First-principles data

PtSnS₄ (P2/m)
functional: DFT (LDA)
volume: 19.4 Å³/atom

ordered Sc₀.₅Al₀.₅N (C2)
functional: DFT-PBE
volume: 10.1 Å³/atom

strontium chloride (Pnnm)
functional: DFT-PBEsol
volume: 32.5 Å³/atom
experiment: SrCl2 (Fm-3m): volume = 28.23 Å³/atom (diffraction)

hafnium silicate (C2)
functional: DFT-PBE
volume: 20.3 Å³/atom
experiment: HfSiO4 (I41/amd): volume = 10.73 Å³/atom (diffraction)

CdTeMoO₆ (P-42₁m)
functional: PET-OMAD-S+D3(BJ) (machine-learned potential)
volume: 13.5 Å³/atom
experiment: volume = 14.07 Å³/atom (293 K, diffraction)

SnCSi6 (R3m)
functional: DFT-PBEsol
volume: 18.6 Å³/atom

InAl₃PAs₂Sb (Pmm2)
functional: MACE-MPA-0 (machine-learned potential)
volume: 25.5 Å³/atom

ordered Hf₀.₅Ti₀.₅O₂ (Pc)
functional: SevenNet-l3i5 (machine-learned potential)
volume: 11.8 Å³/atom